At the r²SCAN level, orthorhombic ordered Cs1.5K0.5S [Imm2] shows a volume of 60 Å³ per atom.
According to r²SCAN, LiThIrSn [F-43m] has a volume of 20 Å³ per atom.
According to r2SCAN+rVV10, SrPtSi3 [I4mm] has a volume of 18 Å³ per atom.
According to r²SCAN, monoclinic Rb2C2O5 [P21] has a volume of 16 Å³ per atom.
At the r²SCAN level, ZrTe [P63/mmc] shows a volume of 24 Å³ per atom. Measurements on ZrTe (P-6m2) find a volume of 23.68 Å³/atom (diffraction).
According to GGA-PBEsol, rhombohedral PbRbF3 [R3c] has a volume of 21 Å³ per atom.
At the r²SCAN level, monoclinic ordered CaPtSn0.5Si0.5 [P21] shows a volume of 24 Å³ per atom.
According to HSE, Na(O2)2 [C2/m] has a volume of 14 Å³ per atom.